According to rev-vdW-DF2, h-BN (P63/mmc) (+0.8% uniaxial strain along [11-20]) has a unit-cell edge length c of 6.551 angstrom, a ρ of 2.292 g/cm3, an average distance from each atom to its closest neighbor of 1.449 angstrom, a minimum first-shell coordination distance d_min of N of 1.449 angstrom, a longest N–X distance (X = first-shell neighbor) of 1.456 angstrom and a strain averaged over the two transverse directions of -0.068 %. In the lab, unstrained BN (P63/mmc) shows a = 2.504, c = 6.66 Å. In the lab, unstrained BN (layered, graphite-like, P63/mmc) shows a density of 2.25 g/cm³. At the PET-OMat-S (machine-learned potential) level, Na₃AsS₄ (I-43m, No. 217) shows an average volume per atom of 22.6 Å3/atom. At the r²SCAN level, In3Al2As4Sb (Cm) (remark: without LO-TO splitting) shows a highest Γ-point phonon frequency of 348 cm-1. At the r²SCAN level, zinc blende MgTe shows an average volume per atom of 33.8 Å3/atom. When MgTe (P63mc) is measured, the volume is 32.42 Å³/atom (diffraction). At the SevenNet-l3i5 (machine-learned potential) level, rutile GeO2 (P42/mnm) (+0.8% uniaxial strain along [100]) shows an average volume per atom of 9.8 Å3/atom. As measured, unstrained GeO2 (P42/mnm) has a volume of 9.23 Å³/atom (diffraction). According to PBE, ferberite (FeWO₄) (uniaxial [001] strain of -1.6%) has a unit-cell edge length a of 4.747 angstrom, a cell length b of 5.772 angstrom, a unit-cell edge length c of 4.910 angstrom, a ρ of 7.497 g/cm3, an average distance from each atom to its closest neighbor of 1.904 angstrom and a minimum first-shell coordination distance d_min of O of 1.827 angstrom. When FeWO4 (P2/c) is measured, a = 4.742, b = 5.716, c = 4.971 Å (single crystal, 300 K, single-crystal XRD, on the paper's own axes). When unstrained FeWO4 (ferberite, P2/c) is measured, the density is 7.51 g/cm³ (natural mineral). According to PET-OMAD-S (machine-learned potential), ordered In₁.₅Ga₀.₅NAs (P-4m2, No. 115) has a c44 of 34.89 GPa, a Hill-averaged Poisson ratio of 0.344, a Vickers hardness predicted by an empirical model of 4.482 GPa, a speed of sound (longitudinal, polycrystalline) of 4.507 km/s, a S-wave velocity of the polycrystalline material of 2.196 km/s and a Debye temperature from elastic wave velocities of 270.8 K. According to r2SCAN+D3(BJ), SnMgO₂ (P4mm, No. 99) has a ρ of 4.216 g/cm3, an average distance from each atom to its closest neighbor of 2.035 angstrom, a unit-cell edge length a of 3.815 angstrom, a unit-cell edge length c of 4.736 angstrom and a mean distance d_avg of the 4 nearest atoms from the Mg site of 1.984 angstrom. According to MACE-MPA-0 (machine-learned potential), ZrCrN₂ (P4/mmm, No. 123) has an arithmetic mean of the Voigt and Reuss shear moduli of 100.8 GPa, a Hill Young's modulus EH of 261.9 GPa, a c11 of 372.1 GPa, a c12 of 170.7 GPa, a c13 of 115.1 GPa and a c33 of 413.3 GPa. At the PET-MAD-S 1.6 (machine-learned potential) level, CuCd2GaS4 (I-42m) (-3.6% biaxial strain in the (100) plane) (remark: without LO-TO splitting) shows a highest Γ-point phonon frequency of 338 cm-1. At the PBE level, LaYO₃ (P3m1, No. 156) ((11-20) biaxial strain, ε = -3.6%) (remark: without LO-TO splitting) shows a highest Γ-point phonon frequency of 499 cm-1. At the PBE level, CdTiO₂S (P4/mmm, No. 123) shows a D(E) averaged from about 0.2 eV below to about 0.2 eV above EF of 0.138 states/eV per atom.